First-principles data

At the HSE06@PBE level, Li2BiSbF12 (space group P-1) shows a calculated band gap of 5.03 eV.
According to SevenNet-0 (machine-learned potential), ordered Mg0.25Cd0.25Zn0.5O (space group P3m1) (ordered, space group P3m1, 10% unlike pairs) has a formation energy per atom of -1.63 eV atom⁻¹.
At the PBEsol level, In2Al5N7 (space group I-4m2) (lattice parameters set to In2Ga5N7 values) shows a mean distance to the closest neighbouring atom of 1.978 Å and an average Al-site bond length (4 nearest neighbors) of 1.949 Å.
According to PET-OMat-S (machine-learned potential), ScAuZn (space group Cmcm) has a G_Hill of 34.20 GPa, a Hill-averaged Young's modulus of 91.75 GPa, a ν (Hill average) of 0.341, a polycrystalline longitudinal sound velocity of 3.928 km/s, a speed of sound (shear waves, polycrystal) of 1.928 km/s and a Debye characteristic temperature from elastic data of 243.8 K.
According to SevenNet-l3i5 (machine-learned potential), a nanosheet of GaBCO has a minimum optical phonon frequency ω_min at the Γ point (imaginary modes negative) of 64.97 cm⁻¹.
According to HSE06@PBE, zirconia (space group Pca21) (ε_biax = -3% in the (001) plane, all other strains zero) has a calculated band gap of 5.96 eV. In the lab, unstrained ZrO2 (phase not stated) shows a band gap of 5.8 eV.
At the r2SCAN+rVV10 level, TiMo2CN2 (space group P-3m1) shows an electronic DOS in a window of about ±0.2 eV centered on the Fermi energy of 0.464 states/eV per atom.
According to rev-vdW-DF2, SnZnO2 (space group Cm) has an average Zn-site bond length (2 nearest neighbors) of 1.947 Å.
At the HSE06@PBE level, Sr2AgInO4 (space group P4/mmm) shows a calculated minimum direct energy gap of 3.156 eV.
At the r2SCAN level, TaWSe4 (space group P-6m2) (+1.5% biaxial strain in the (0001) plane) shows an electronic DOS in a window of about ±0.2 eV centered on the Fermi energy of 0.399 states/eV per atom.
At the PBEsol level, Zr2CoNiIn (space group Cmmm) shows a length of lattice vector a of 10.07 Å, a b-axis length of 10.16 Å, a c lattice constant of 3.239 Å, a calculated density of 8.315 g/cc, a mean distance to the closest neighbouring atom of 2.626 Å and a minimum first-shell distance around Zr of 2.583 Å.
At the PET-OMAD-S (machine-learned potential) level, TiMoN2 (space group R-3m) (remark: without LO-TO splitting) shows a highest optical phonon frequency at Γ of 585 cm⁻¹.
At the PBE level, 3C-silicon carbide (space group F-43m) (under an applied pressure of 5 GPa) (remark: without LO-TO splitting) shows a highest optical phonon frequency at Γ of 797 cm⁻¹. As measured, SiC (3C (zinc blende), F-43m) at ambient pressure has a highest zone-centre phonon of 797.5 cm⁻¹ (292 K, FTIR reflectance).
At the r2SCAN level, ordered Hf0.5Ti0.5Si2 (space group F222) (remark: doubtful: it includes the strain energy of another functional's geometry) shows a formation energy per atom of -0.47 eV atom⁻¹.
At the PBE level, bismuth niobate (space group I-4m2) (under an applied pressure of 5 GPa) shows a volume of 15.6 Å³ per atom. In the lab, BiNbO4 (P-1) at ambient pressure shows a volume of 13.55 Å³/atom (diffraction).
At the r2SCAN+rVV10 level, Hf2Zr2SnS10 (space group P-3m1) shows a hole conductivity effective mass (directional harmonic mean) of 0.710 m₀.
According to MACE-MPA-0 (machine-learned potential), Ba3TaHf2O9 (space group P4/mmm) has a volume of 14.6 Å³ per atom.
At the LDA level, InPbSi (space group P63/mmc) shows an electronic DOS in a window of about ±0.2 eV centered on the Fermi energy of 0.459 states/eV per atom.
At the MACE-MPA-0 (machine-learned potential) level, YLuO3 (space group P3m1) (ordered, space group P3m1, 17% unlike pairs) shows a formation energy per atom of -3.70 eV atom⁻¹.
According to PBEsol, BaSnNb2O6 (space group P4/mmm) (ε_biax = -3% in the (001) plane, all other strains zero) has an electronic DOS in a window of about ±0.2 eV centered on the Fermi energy of 0.283 states/eV per atom and an average in-plane stress (tensile positive) of -16.87 GPa.
At the PBE level, SrCd2P2 (space group P-3m1) shows a minimum optical phonon frequency ω_min at the Γ point (imaginary modes negative) of 71.49 cm⁻¹.
At the GFN1-xTB (tight binding) level, ordered Si0.5Sn0.5 (space group Fm-3m) shows a volume of 19.6 Å³ per atom.
At the PBE level, Ruddlesden-Popper strontium orthotitanate (space group I4/mmm) (+2% biaxial strain parallel to (110)) shows a length of lattice vector a of 3.940 Å, a c lattice constant of 12.93 Å, a calculated density of 4.752 g/cc, a mean distance to the closest neighbouring atom of 2.156 Å, a minimum first-shell distance around Ti of 1.970 Å and a longest Ti bond length in the first coordination shell of 2.024 Å. Measurements on unstrained Sr2TiO4 (I4/mmm) find a density of 4.7 g/cm³. Measurements on unstrained Sr2TiO4 (tetragonal layered perovskite, I4/mmm) find a = 3.876, c = 12.561 Å (powder, from SrCO3 + TiO(OH)2, annealed 1100 C, X-ray diffraction).
At the HSE06 level, a nanosheet of ordered W0.5Mo0.5Te2 (ε_biax = +1.6% in plane) shows an electron affinity χ of 3.79 eV.
According to PBEsol, a sheet of WTe2 (-1.6% biaxial strain in its plane) has a workfunction of 4.30 eV.
According to GW (G0W0@PBE), ordered Mg0.5Zn0.5O (space group P3m1) (+1% biaxial strain parallel to (0001)) has a calculated minimum direct energy gap of 3.382 eV. When Mg0.5Zn0.5O (alloy, P63mc) is measured, the band gap is 4.5 eV (film).
According to PBE0@PBE, HfSnTe4 (space group I-4) has a calculated minimum direct energy gap of 1.873 eV.
According to PBE, PbFe2ZrO6 (space group R3) (+2% axial strain in the [0001] direction) has a net spin moment of 0.00 Bohr magnetons per atom.
According to PBE, In2GaAsSb2 (space group P3m1) (under an applied pressure of 1.5 GPa) has a volume of 31.0 Å³ per atom.
According to PBEsol, B2AlP2As (space group P3m1) has a volume of 15.0 Å³ per atom.
According to rSCAN, ordered Ba0.5Ca0.5HfO3 (space group Pmm2) has a calculated minimum direct energy gap of 4.469 eV.
According to r2SCAN, TlGaTi2S6 (space group Pmm2) has a calculated minimum direct energy gap of 1.190 eV.